When unstrained BeSiN2 (Pna21) is measured, the volume is 8.36 Å³/atom (diffraction).
Q: What does MACE-MPA-0 (machine-learned potential) give for chalcopyrite BeSiN2 (#122) (+1.6% uniaxial strain along [001])?
A: The volume per atom is 9 Å³ per atom.

Task: estimate the HSE06 result for ordered Sn0.25Ge0.75O2 (#47).
Answer: computed smallest valence-to-conduction band gap at the same k-point 2.495 eV

Task: estimate the LDA result for IrRh2Co9 (#189) (+0.75% biaxial strain in the (0001) plane) (remark: doubtful: the average over energy may be far from the value at the Fermi level itself, and can even change the other way).
Answer: density of states N(E) averaged over approximately E_F ± 0.4 eV 1.272 states/eV per atom

Q: What does GFN1-xTB (tight binding) give for ordered W0.5Mo0.5Se2 (#187) (+3% biaxial strain in the (0001) plane, other dimensions held)?
A: The lowest optical-branch frequency at the BZ center (negative for an imaginary mode) is 16.14 cm⁻¹.

Task: estimate the mBJ result for RbO4Cl (F-43m) (+1.2% biaxial strain in the (001) plane).
Answer: computed smallest valence-to-conduction band gap at the same k-point 8.972 eV

Q: What does PBEsol give for Zn4Te2SSe (Amm2) (at 4 GPa)?
A: The volume per atom is 23 Å³ per atom.

Task: estimate the r2SCAN result for In3Na5O4 (#25) (+0.5% uniaxial strain along [010]).
Answer: longest In–X distance (X = first-shell neighbor) 2.268 Å

Q: What does PBE give for ordered Mg0.5Cd0.5TiO3 (#146) (+2.4% uniaxial strain along [1-100], other dimensions held)?
A: The hole effective mass m_h* harmonically averaged over directions is 1.614 m0, the strain energy E_s is 5.301 meV/atom and the σ (uniaxial, tension positive) is 6.515 GPa.

In the lab, LiBr (Fm-3m) shows a highest zone-centre phonon of 171 cm⁻¹ (film, 295 K, far-infrared transmission minimum).
Q: What does PBEsol give for NaCl-type LiBr (remark: without LO-TO splitting)?
A: The ω_max(Γ) is 180 cm⁻¹.

When NaTaO3 (Pm-3m) is measured, a = 3.888 Å (cubic perovskite type). When NaTaO3 (Pnma) is measured, the density is 7.127 g/cm³ (single crystal).
Task: estimate the LDA result for cubic perovskite NaTaO3.
Answer: a-axis length 3.915 Å, D_calc 6.973 g/cm^3 and mean nearest-neighbor separation 2.120 Å

Q: What does rev-vdW-DF2 give for PdSeS (#14) (+2% uniaxial strain along [001], other dimensions held)?
A: The mean nearest-neighbor separation is 2.306 Å, the min. S–1NN distance is 2.131 Å and the longest S–X distance (X = first-shell neighbor) is 2.398 Å.

Q: What does PET-OMat-S (machine-learned potential) give for RuCo2PtSi8 (R3m)?
A: The bulk modulus B_0 is 150 GPa.